1. monoclinic SnAgSiGeTe$_{4}$ (P2/m): SevenNet-l3i5 (machine-learned potential) mean atomic volume 27.3 Å3/atom
2. rhombohedral ScSbSe$_{3}$ (R3m): r²SCAN+rVV10 mean atomic volume 25.5 Å3/atom
3. orthorhombic IrLu$_{5}$LaTe$_{2}$ (Amm2): DFT-r2SCAN mean atomic volume 26.2 Å3/atom
4. tetragonal AgNaC$_{2}$ (P4/mmm): r²SCAN+rVV10 mean atomic volume 17.9 Å3/atom
5. perovskite manganese metatitanate: PET-OMat-S (machine-learned potential) (remark: not the ground state) mean atomic volume 10.6 Å3/atom [measured: MnTiO3 (R-3): volume 10.89 Å³/atom (diffraction)]
6. hexagonal BiAgBa (P$\bar{6}$m2): PET-OMat-S (machine-learned potential) mean atomic volume 35.0 Å3/atom [measured: BiAgBa (P63/mmc): volume 32.17 Å³/atom (293 K, diffraction)]
7. tetragonal PbNi$_{5}$As (P4/mmm): r²SCAN+rVV10 mean atomic volume 13.1 Å3/atom
8. triclinic ordered Hf$_{0.5}$Zr$_{0.5}$Si$_{2}$ (P$\bar{1}$): DFT-r2SCAN mean atomic volume 16.5 Å3/atom
9. cubic GaNiMo$_{6}$ (Pm$\bar{3}$): SevenNet-0 (machine-learned potential) mean atomic volume 15.2 Å3/atom
10. BaBi3 (C2/m): MACE-MPA-0 (machine-learned potential) mean atomic volume 38.6 Å3/atom
11. MnAu8Cu2 (C2/m): DFT-r2SCAN mean atomic volume 16.3 Å3/atom
12. monoclinic Zn$_{2}$CdSe$_{3}$ (P2$_{1}$/m): r²SCAN+D4 mean atomic volume 23.6 Å3/atom
13. orthorhombic WMo$_{3}$Si$_{4}$Ge$_{4}$ (Immm): DFT-PBEsol mean atomic volume 14.1 Å3/atom
14. monoclinic BaSeAs$_{2}$O$_{8}$ (C2/m): DFT-HSE06 mean atomic volume 15.2 Å3/atom
15. Ti2VS4Te2 (C2/m): r²SCAN+D3(BJ) mean atomic volume 21.5 Å3/atom
16. triclinic In$_{4}$SiGeS$_{10}$ (P1): DFT-PBEsol mean atomic volume 27.1 Å3/atom
17. orthorhombic Al$_{2}$Ga$_{3}$P$_{3}$Sb$_{2}$ (Imm2): DFT-r2SCAN mean atomic volume 23.5 Å3/atom
18. BaPt2Ga2 (P4/nmm): DFT-PBEsol mean atomic volume 20.5 Å3/atom
19. monoclinic Gd$_{2}$OS$_{2}$ (P2$_{1}$/c): PET-OMat-S+D3(BJ) (machine-learned potential) mean atomic volume 19.5 Å3/atom [measured: volume 19.89 Å³/atom (293 K, diffraction)]
20. Fr2HCl (R-3m): DFT-r2SCAN mean atomic volume 40.3 Å3/atom
21. monoclinic GaMoO$_{3}$ (C2/c): DFT-PBEsol (remark: not the ground state) mean atomic volume 12.8 Å3/atom
22. tetragonal WNbO$_{4}$ (I4$_{1}$md): PET-OMat-S (machine-learned potential) (remark: doubtful: it relaxed to a cell whose proportions differ from the given one's by over 8%) mean atomic volume 12.7 Å3/atom
23. La8Te3S9 (C2): DFT-PBEsol mean atomic volume 32.2 Å3/atom
24. monoclinic In$_{4}$BaSb$_{2}$ (C2/m): DFT-PBEsol mean atomic volume 30.0 Å3/atom
25. cubic ordered Ta$_{0.75}$Nb$_{0.25}$Co$_{3}$ (Im$\bar{3}$m): MACE-MPA-0 (machine-learned potential) mean atomic volume 12.2 Å3/atom
26. tetragonal ZnSr$_{2}$Ba (P4/mmm): DFT-PBEsol mean atomic volume 40.8 Å3/atom
27. FePt2 (I4/mmm): EAM (force field) mean atomic volume 13.5 Å3/atom
28. GdCuS2 (P21/c): DFT-PBEsol mean atomic volume 18.2 Å3/atom [measured: volume 18.79 Å³/atom (diffraction)]
29. tetragonal ordered Ta$_{0.875}$Nb$_{0.125}$ (I4/mmm): MACE-MPA-0 (machine-learned potential) mean atomic volume 18.3 Å3/atom
30. monoclinic YLaNa$_{2}$Te$_{2}$S$_{2}$ (P2/m): DFT-PBEsol mean atomic volume 28.6 Å3/atom
31. tetragonal TiHfGe$_{2}$Se$_{8}$ (I$\bar{4}$): DFT-PBEsol mean atomic volume 21.6 Å3/atom
32. K4In4As3P (P1): r²SCAN+D3(BJ) mean atomic volume 29.9 Å3/atom